How well do first-principles methods describe PbC12N4H10Br2 (P-1)?

Volume: calculated: r2SCAN+rVV10 13.18 Å³/atom | expt.: 13.54 Å³/atom (100 K, diffraction)